First-principles data

Formula	Symmetry	measured	Method	Result
TiCu2Al	P63/mmc	TiCu2Al (Fm-3m): volume = 13.66 Å³/atom (diffraction)	DFT-PBEsol	atomic volume 13.7 Å3/atom
zinc gallium scandium oxide Zn2Ga3ScO8	R-3m	-	SevenNet-0 (machine-learned potential)	C44 53.69 GPa; Voigt-Reuss-Hill Poisson ratio ν_VRH 0.326; polycrystalline longitudinal elastic wave velocity v_l 6.606 km s⁻¹; polycrystalline shear wave velocity 3.358 km s⁻¹; Debye temperature derived from elastic moduli 501.0 K